Calculated properties

Calculations on InBN2 (P3m1, no. 156) with PET-OMAD-S (machine-learned potential) yield a cell volume per atom of 10.5 Å³ per atom.

With PBEsol, we obtain for Ru4GeSi (P-6m2) (at 2 GPa) a cell volume per atom of 13.3 Å³ per atom.

With PBE+D3(BJ), we obtain for Sb2BiClI2 (Pmc21) a cell volume per atom of 34.1 Å³ per atom.

With rigid-ion Morse (force field), we obtain for BaCaSn2O6 (Amm2) a cell volume per atom of 13.5 Å³ per atom.

Calculations on In3PAsSb (Imm2, no. 44) (ε_biax = -0.75% in the (001) plane) with PET-OMAD-S (machine-learned potential) yield a cell volume per atom of 29.1 Å³ per atom.

Calculations on VBC (P-6m2, no. 187) with LDA yield a cell volume per atom of 7.3 Å³ per atom.

Calculations on AuIn2Sb2 (C2/c, no. 15) with PET-OMat-S (machine-learned potential) yield a cell volume per atom of 25.8 Å³ per atom.

Calculations on Ca2FeSbO6 (P21/m) with PBE (remark: not the ground state) yield a cell volume per atom of 12.1 Å³ per atom.

With PET-OMAD-S (machine-learned potential), we obtain for ordered Hf0.6Zr0.4N (Immm, no. 71) (ε_biax = +1% in the (100) plane) a cell volume per atom of 11.7 Å³ per atom.

With PBEsol, we obtain for CdZnSnO4 (Imma, no. 74) (ε_biax = +0.8% in the (010) plane) a cell volume per atom of 12.9 Å³ per atom.

Calculations on GeSiC2 (P-6m2) (at 2 GPa) with optB88-vdW yield a cell volume per atom of 14.8 Å³ per atom.

With PBE, we obtain for BaAl2HfO6 (P4/mmm, no. 123) a cell volume per atom of 10.7 Å³ per atom.

Calculations on SnGe (F-43m) with r2SCAN+rVV10 yield a cell volume per atom of 28.5 Å³ per atom.

With PBE+U, we obtain for CsCoSi3O8 (C2, no. 5) a cell volume per atom of 16.1 Å³ per atom.

Calculations on Cs4RuPtF12 (P-3m1, no. 164) with SevenNet-l3i5 (machine-learned potential) yield a cell volume per atom of 20.1 Å³ per atom.

Calculations on NiPtAsI (P3m1, no. 156) with PBE yield a cell volume per atom of 20.2 Å³ per atom.

With MACE-MPA-0+D3(BJ) (machine-learned potential), we obtain for ordered Sc0.75Ga0.25N (R-3m, no. 166) (ε_biax = -2.4% in the (0001) plane) a cell volume per atom of 10.3 Å³ per atom.

With SevenNet-l3i5 (machine-learned potential), we obtain for ordered Hf0.75Zr0.25N (R-3m, no. 166) (ε_biax = +3% in the (10-10) plane) a cell volume per atom of 12.2 Å³ per atom.

Calculations on ordered Ge0.75Si0.25 (P-4m2, no. 115) (ε_biax = -1% in the (100) plane) with PBEsol yield a cell volume per atom of 21.8 Å³ per atom.

Calculations on rock-salt HfC with PBEsol (remark: doubtful) yield a cell volume per atom of 12.2 Å³ per atom.

With PBE, we obtain for NaLiVNbS6 (R3) a cell volume per atom of 23.1 Å³ per atom.

When unstrained BN (P63/mmc) is measured, the volume is 9.04 Å³/atom (diffraction). Calculations on h-BN (uniaxially strained by -1% along [11-20]) with rev-vdW-DF2 yield a cell volume per atom of 8.9 Å³ per atom.

Calculations on AlMoNi6 (P-6m2, no. 187) (pressure: 2.5 GPa) with PBEsol yield a cell volume per atom of 11.1 Å³ per atom.

With PBEsol, we obtain for HfNb4C5 (R-3m) a cell volume per atom of 11.2 Å³ per atom.